First-principles data

Formula, Symmetry, System, Theory, Remark, Mean atomic volume [Å3/atom], measured
GeSiC2, P-6m2, -, MACE-MPA-0+D3(BJ) (machine-learned potential), doubtful: it relaxed to a cell whose proportions differ from the given one's by over 8%, 15.4, -
rhodium, -, at 15 GPa, MEAM (force field), -, 13.1, Rh (Fm-3m) at ambient pressure: volume = 13.75 Å³/atom (diffraction)
Zn4SeTe3, P-4m2, -, PET-OMAD-S (machine-learned potential), -, 26.5, -
orthorhombic boron phosphide, Fmm2, -, DFT-LDA, -, 16.0, BP (F-43m): volume = 11.77 Å³/atom (diffraction)